Simulation summary

Formula; Symmetry; Case; expt.; Method; Remark; Highest zone-center phonon [cm-1]
PdPtAgGa; I4/mmm; -2% equibiaxial strain in (001); -; r2SCAN; without LO-TO splitting; 230
ordered In₀.₂₅Al₀.₇₅P₀.₂₅As₀.₇₅; Pmm2; ε_[010] = -2%, uniaxial; -; r2SCAN; without LO-TO splitting; 428
GeTiO4; Cc; +2% biaxial strain in the (100) plane; -; HSE12; without LO-TO splitting; 1073
V6CoPd; Pm-3; -; -; SevenNet-0 (machine-learned potential); without LO-TO splitting; 235
PbMgSnTe₃; Imm2; -; -; PBEsol; without LO-TO splitting; 184
dinickel boride (Ni₂B); I4/mcm; 8 GPa; -; PBEsol; without LO-TO splitting; 526
WV₃N₄; Pmm2; -; -; MACE-MPA-0 (machine-learned potential); without LO-TO splitting; 451
Sn₂CSi₅; P4̄2m; -; -; SevenNet-0 (machine-learned potential); without LO-TO splitting; 585
MgCdHg3S5; R3m; -4.5% biaxial strain in the (10-10) plane; -; PET-MAD-S 1.6 (machine-learned potential); without LO-TO splitting; 374
MgSiO3 post-perovskite; Cmcm; +2% uniaxial strain along [010], other dimensions held; unstrained MgSiO3 (R-3): highest zone-centre phonon 802 cm⁻¹ (powder, 293 K, Raman spectroscopy); PBEsol; without LO-TO splitting; 793
Ca2LaO2; R-3m; -; -; r2SCAN+D3(BJ); without LO-TO splitting; 344
WMnFeAl; F4̄3m; +1% equibiaxial strain in (001); -; r2SCAN; without LO-TO splitting; 363
Ba2Au2CoO2Se2; I4/mmm; -; -; PET-OMat-S (machine-learned potential); without LO-TO splitting; 351
Ag₂HgSnS₃Te; Cm; -; -; PBEsol; without LO-TO splitting; 321
Mn₂Ga₂Ge; P3̄m1; -; -; r2SCAN; without LO-TO splitting; 250
Bi₃ScS₃Te₃; Pm; -; -; PET-OMat-S+D3(BJ) (machine-learned potential); without LO-TO splitting; 265
CdCuOS; P4/nmm; -; -; HSE03; "doubtful: it relaxed to a cell whose proportions differ from the given one's by over 8%; without LO-TO splitting"; 614
V₃Ag; Cmmm; -; -; r2SCAN; without LO-TO splitting; 265
ordered AlP₀.₄As₀.₆; Imm2; -; -; PBEsol; without LO-TO splitting; 429
CsNbO3; P4mm; -; -; PBEsol; without LO-TO splitting; 852
Ag₄S₃O₃; P1; +1% equibiaxial strain in (100); -; PBEsol; without LO-TO splitting; 515
TiRh₂Ge₂; I4/mmm; +3% (001) biaxial strain, out-of-plane dimension fixed; -; r2SCAN; without LO-TO splitting; 309
CdIn₂SiO₆; R3; -; -; MACE-MPA-0+D3(BJ) (machine-learned potential); without LO-TO splitting; 686
Ti₃Mn; Immm; 3 GPa; -; PET-OMAD-S (machine-learned potential); without LO-TO splitting; 297